Calculated properties

## AlAs4BIn2 (Amm2, #38), at 3 GPa
PBEsol results
remark: without LO-TO splitting
top zone-centre optical mode: 554 1/cm

## NiCr2SnO6 (R3)
AM05 results
net spin moment: 0.4 Bohr magnetons per atom

## Sn3Si6C (Imm2), +3% biaxial strain in the (001) plane, other dimensions held
PBEsol results
mean distance to the closest neighbouring atom: 2.385 angstrom
minimum first-shell coordination distance d_min of C: 2.173 angstrom
d_max from C to its first coordination shell: 2.343 angstrom

## ordered Hf0.5Ti0.5RuO4 (Cmm2, #35)
r²SCAN results
N(E) within ~0.4 eV of EF: 0.473 states/eV per atom
polycrystalline shear modulus in the Voigt-Reuss-Hill approximation: 99.71 GPa
modulus of elasticity (Hill average): 265.1 GPa
Hill-averaged Poisson ratio: 0.329
isotropic aggregate VP: 7.462 km/s
polycrystalline transverse sound velocity: 3.766 km/s

## ordered Ba0.25Sr0.75O (Pm-3m, #221), +1% biaxial strain in the (001) plane
LDA+SOC results
remark: without LO-TO splitting
top zone-centre optical mode: 311 1/cm

## γ-CuTi (P4/nmm, #129), -1.5% biaxial strain in the (110) plane
SevenNet-l3i5 (machine-learned potential) results
volume per atom: 14 Å³ per atom
measured: unstrained CuTi (P4/nmm): volume 14.22 Å³/atom (diffraction)

## ordered In0.4Al0.6As0.8Sb0.2 (Cm, #8)
MACE-MPA-0 (machine-learned potential) results
volume per atom: 27 Å³ per atom

## ordered Zn0.75Hg0.25S0.5Se0.5 (R3m, #160)
SevenNet-0 (machine-learned potential) results
bulk modulus K: 56 GPa